Calculated properties

- PdNi6 (R-3), +2.25% shear strain between [1-100] and [0001]: DFT-PBE net magnetic moment 0.61 μB/atom
- AuCu3Sn4 (P2/m), +1% biaxial strain in the (001) plane: DFT-PBEsol lattice constant a 5.170 Å, lattice constant b 4.230 Å, lattice constant c 7.138 Å, density 9.176 g/cm³, mean distance to the nearest neighbour 2.627 Å, shortest distance from Au to its first shell of neighbours 2.585 Å
- cubic intermetallic V6GaSn (Pm-3, cubic), FM ordering: SCAN net magnetic moment 0.34 μB/atom
- β-TiCl3 (P63/mcm): PBE+D3(BJ) formation energy -1.70 eV/atom; vs lab value: TiCl3 (phase not stated): formation enthalpy -172.3 kcal/mol, or -1.868 eV/atom (298 K, reduction equilibria)
- Na2SeO (P-6m2), at 10 GPa: HSE06@PBE theoretical smallest direct gap 1.207 eV
- 2H-SiC (P63mc, hexagonal), (10-10) biaxial strain, ε = -1.2%: GFN1-xTB (tight binding) (remark: without LO-TO splitting) highest zone-center phonon frequency 741 cm-1; vs lab value: unstrained SiC (3C (zinc blende), F-43m): highest zone-centre phonon 797.5 cm⁻¹ (292 K, FTIR reflectance)
- tetragonal Mn2OSe (P-4m2, tetragonal), (001) biaxial strain, ε = -1%: PET-OMat-S (machine-learned potential) volume 19.5 Å³/atom
- orthorhombic intermetallic CoCuSn8 (C222, orthorhombic): optB86b-vdW formation energy -0.06 eV/atom
- CaMn2Pb2 (I4/mmm), spins alternating (110) planes: DFT (LDA) density of states within about 0.4 eV of the Fermi level 0.797 states/eV per atom, largest spin moment on one atom 3.606 μB
- trigonal InPN2 (P3m1, trigonal), constrained to the InBN2 lattice: DFT-PBE mean distance to the nearest neighbour 1.787 Å, mean distance from the P site to its first shell of neighbours 1.618 Å
- HfSSe, two-dimensional structure, uniaxially strained by -1.6% along a shortest lattice vector: SCAN theoretical smallest direct gap 0.811 eV
- tetragonal barium titanium tin oxide Ba2TiSnO6 (P4mm, tetragonal), (001) biaxial strain, ε = +2%: DFT-PBE volume 14.4 Å³/atom
- hexagonal sodium copper niobium oxide Na2CuNbO4 (P-6m2, hexagonal): DFT-PBE volume 13.8 Å³/atom
- orthorhombic erbium manganese boride Er4Mn13B4 (Cmmm, orthorhombic): DFT-PBE formation energy 0.10 eV/atom
- WAg (Cmmm): AM05 volume 16.2 Å³/atom
- Pd3Sn (P-6m2), -1.2% biaxial strain in the (0001) plane: SevenNet-0 (machine-learned potential) energy relative to the unstrained cell 1.266 meV/atom, mean in-plane stress, positive in tension -1.021 GPa